First-principles data

[PBEsol] ordered Ge0.25Si0.75 (space group P2/m), biaxially strained by -1.5% in the (010) plane, cell otherwise fixed (remark: without LO-TO splitting): highest optical phonon frequency at Γ = 511 cm-1 [experiment: Ge0.25Si0.75 (diamond-type random alloy, Fd-3m): highest zone-centre phonon 502 cm⁻¹ (film, 300 K, Raman scattering)]
[r2SCAN+D3(BJ)] HfSi4C5 (space group P3m1) (remark: without LO-TO splitting): highest optical phonon frequency at Γ = 917 cm-1
[r2SCAN+D3(BJ)-ATM] ordered Rb0.25K0.5Na0.25Br (space group P2/m), +1.5% equibiaxial strain in (001): ε(0) = 6.5
[HSE06] ScSH (space group P-6m2): computed bandgap = 1.71 eV